Simulation summary

hexagonal KTlAlF5 in P-6m2, No. 187 was studied in DFT (r2SCAN), where its atomic volume equals 17.1 Å^3/atom. Within DFT (r2SCAN), orthorhombic CeMoC2 in Pnma, No. 62 is found to have an atomic volume of 13.5 Å^3/atom. tetragonal NbBeB in I41md, No. 109 was studied in DFT (r2SCAN), where its atomic volume equals 10.1 Å^3/atom. Within DFT (r2SCAN), tetragonal LaCuOS in P4/nmm, No. 129 is found to have an atomic volume of 16.9 Å^3/atom. In experiments on it, the volume is 17.00 Å³/atom (diffraction). BeSe in R3m was studied in HSEsol, where its atomic volume equals 16.8 Å^3/atom. Within r2SCAN+U+rVV10, hexagonal KVWCl6 in P-6, No. 174 is found to have an atomic volume of 27.9 Å^3/atom. cubic Cs2AgMoF6 in Fm-3m, No. 225 was studied in r2SCAN+U, where its atomic volume equals 18.3 Å^3/atom. TlLuSe2 in R-3m was studied in r2SCAN+rVV10, where its atomic volume equals 27.4 Å^3/atom. Within DFT (PBE), hexagonal Zr3Fe3BeGe2 in P-62m, No. 189 is found to have an atomic volume of 15.2 Å^3/atom. Within r2SCAN+U, hexagonal MgV2O3 in P63/mmc, No. 194 is found to have an atomic volume of 9.8 Å^3/atom. Within DFT (r2SCAN), orthorhombic LiCuAl2 in Cmcm, No. 63 (non-spin-polarized) is found to have an atomic volume of 15.7 Å^3/atom. hexagonal Co6NiPt in P-6m2, No. 187 was studied in DFT (r2SCAN), where its atomic volume equals 11.4 Å^3/atom. Within r2SCAN+U, tetragonal RbCoO2 in P42/m, No. 84 is found to have an atomic volume of 17.4 Å^3/atom. spinel LiTi2O4 in Fd-3m, No. 227 was studied in DFT (r2SCAN), where its atomic volume equals 10.5 Å^3/atom. In experiments on it, the volume is 10.55 Å³/atom (diffraction). tetragonal LuOF in P4/nmm, No. 129 was studied in vdW-DF-cx, where its atomic volume equals 13.0 Å^3/atom. Within r2SCAN+U, NiV2O6 in P-1 is found to have an atomic volume of 10.9 Å^3/atom. Experiment gives it a volume of 10.88 Å³/atom (diffraction).